Formula  Space group  Case  Functional  Remark  Result  lab value
ordered Cd0.5Zn0.5S0.75Se0.25  P3m1, no. 156  -  MACE-MPA-0 (machine-learned potential)  -  bulk modulus B_0 53 GPa  -
barium selenide (BaSe2)  Cmcm, no. 63  -  PET-OMat-S (machine-learned potential)  -  V/N 37.3 Å³/atom  BaSe2 (C2/c): volume = 33.10 Å³/atom (diffraction)
Hg3Te2S  P-3m1  -  SevenNet-l3i5 (machine-learned potential)  without LO-TO splitting  maximum zone-center phonon frequency (no LO-TO splitting) 152 cm⁻¹  -
Ga4Te2SeS  P3m1  -  HSE06@PBE  -  calculated min. direct gap 0.634 eV  -
ordered Hf0.4Zr0.2Ti0.4N  Imm2, no. 44  +0.8% equibiaxial strain in (100)  DFT-LDA  -  V/N 10.7 Å³/atom  -
Al-Ni-Cu compound Al2NiCu  Fm-3m, no. 225  -  GGA-PBE  -  calculated bandgap 0.00 eV  -
vacancy-ordered double perovskite I6PdRb2  -  -  r²SCAN  -  V/N 40.4 Å³/atom  volume = 38.87 Å³/atom (diffraction)
CHfNZr  Cm, no. 8  +3% equibiaxial strain in (010)  GGA-PBE  -  V/N 12.9 Å³/atom  -
strontium zirconium oxide (SrZrO3)  Pm-3m, no. 221  at p = 12 GPa  GGA-PBE  -  V/N 13.6 Å³/atom  SrZrO3 (Pnma) at ambient pressure: volume = 13.79 Å³/atom (diffraction)
Ge2SbAsTe5  P3m1  -  HSE06@PBE  -  calculated bandgap 0.39 eV  -
ordered Ge0.5Sn0.5O2  Cmmm, no. 65  -  rigid-ion Morse (force field)  -  bulk modulus B_0 247 GPa  -
As2O6Pb  P-31m, no. 162  -  HSE06@PBE  -  calculated min. direct gap 3.832 eV  -
GeMg2O6Ti  R3, no. 146  -2.4% equibiaxial strain in (10-10)  PBE+U  doubtful  orientationally averaged effective hole mass (harmonic average) 1.387 mₑ  -
La-Rh-Sn compound LaRhSn3  I4mm, no. 107  -  optB88-vdW  -  N(E) within ~0.2 eV of E_F 0.383 states/eV per atom  -
HfCoIr2Si4  Pm  -3% biaxial strain in the (001) plane  PET-MAD-S 1.6 (machine-learned potential)  -  total energy per atom referenced to zero strain 26.95 meV per atom; avg. in-plane stress (+ = tension) -10.43 GPa  -
B4GaN3P2  R3m, no. 160  -  PET-OMAD-S (machine-learned potential)  without LO-TO splitting  maximum zone-center phonon frequency (no LO-TO splitting) 1112 cm⁻¹  -
bismuth indium nitride (BiInN2)  R-3m, no. 166  -  GGA-PBE  -  calculated density 9.665 g cm⁻³; mean NN distance 2.434 angstrom; a 3.498 angstrom; c 17.11 angstrom; Bi-site bond length averaged over the 6 nearest neighbours 2.558 angstrom  -
ordered Sr0.5Ca0.5CO3  Pmc21, no. 26  +0.75% equibiaxial strain in (001)  r²SCAN  doubtful  orientationally averaged effective hole mass (harmonic average) 3.904 mₑ  -
ordered WGe0.5Si0.5O4  I-4, no. 82  -  SevenNet-l3i5 (machine-learned potential)  without LO-TO splitting  maximum zone-center phonon frequency (no LO-TO splitting) 773 cm⁻¹  -
MoReS2Te2  P-6m2, no. 187  -  r2SCAN+D3(BJ)  -  a 3.395 angstrom; c 12.99 angstrom; calculated density 7.702 g cm⁻³; mean NN distance 2.553 angstrom  -
ordered Cd0.5Hg0.5S0.75Se0.25  Cm, no. 8  -  GGA-PBEsol  -  calculated bandgap 0.00 eV  -
NbWSSe3  P3m1  -  GFN1-xTB (tight binding)  -  V/N 17.8 Å³/atom  -
ordered GeS0.25Se0.25Te0.5  -  nanosheet, strained +2% along both in-plane axes  rev-vdW-DF2  -  electron effective mass 0.20 mₑ  -
InGa3As3Sb  Amm2  +4.5% shear strain between [010] and [100]  SevenNet-0 (machine-learned potential)  without LO-TO splitting  maximum zone-center phonon frequency (no LO-TO splitting) 210 cm⁻¹  -